Calculated properties

formula  space group  case  expt.  theory  remark  result
cubic RuIr  Pm$\bar{3}$m  -  -  revPBE  -  calculated band gap 0.00 eV
C54 TiSi2  Fddd  -  volume 14.14 Å³/atom (diffraction)  SevenNet-l3i5 (machine-learned potential)  -  volume 14.2 Å³/atom
NbMo3N4  C2/m  +1% biaxial strain in the (010) plane, other dimensions held  -  DFT-PBE  -  density of states within about 0.4 eV of the Fermi level 0.460 states/eV per atom; energy relative to the unstrained cell 5.295 meV/atom; mean in-plane stress, positive in tension 8.060 GPa
AuCuSn2  P-31m  -  -  DFT-PBE  -  volume 22.1 Å³/atom
monoclinic ordered Si$_{0.125}$Ge$_{0.875}$  Cm  at 2 GPa  -  DFT-PBE  -  density of states within about 0.2 eV of the Fermi level 0.022 states/eV per atom
hexagonal WMoSe$_{2}$Te$_{2}$  P$\bar{6}$m2  +2.4% biaxial strain in the (0001) plane  -  PW91  doubtful: the gap is so narrow that the bands may be inverted  mean electron effective mass 0.64 m_e
RuNi2Ga  Fm-3m  -  -  DFT-PBEsol  -  net magnetic moment 0.29 μB/atom
VMnB3  Cmcm  -  -  DFT-PBE  -  largest spin moment on one atom 1.820 μB